palmierite-type lead orthovanadate, (10-11) surface plane | DFT-r2SCAN | ionization energy: 5.68 eV
Zr2InN MAX phase, He_i defect | DFT-r2SCAN | binding energy of one added He atom: -2.75 eV | volume that one added He atom takes up: 5.1 Å³ | change of the cell's net moment with one He atom added: 0.00 μB
Ca2BiVO6 [Cmc2_1] | DFT-HSE06 | net magnetic moment: 0.00 μB/atom
magnesium indium sulfide [P4_122] | r2SCAN+rVV10 | volume: 22.0 Å³/atom; vs expt.: MgIn2S4 (Fd-3m): volume = 21.80 Å³/atom (diffraction)
sulvanite-type Cu3NbTe4, (100) surface plane | the study of adsorption in HSE06 (starting from r2SCAN+rVV10's structures) | adsorption energy of S by HSE06: 0.59 eV | adsorption energy of O less that of S by HSE06: 1.01 eV
FeIrBr6 [P-31c] | r2SCAN+U+rVV10 | exfoliation energy: 14.61 meV/Å²
MgZn3Te4 [I-42m] | an optimally tuned hybrid with spin-orbit coupling | theoretical band gap: 2.66 eV; vs expt.: MgZn3Te4 (alloy, F-43m): band gap = 2.4 eV (UV-vis-NIR transmittance)
Er2Te4O11 [C2/c] | DFT-HSE06 (remark: 4f levels left out) | theoretical band gap: 4.62 eV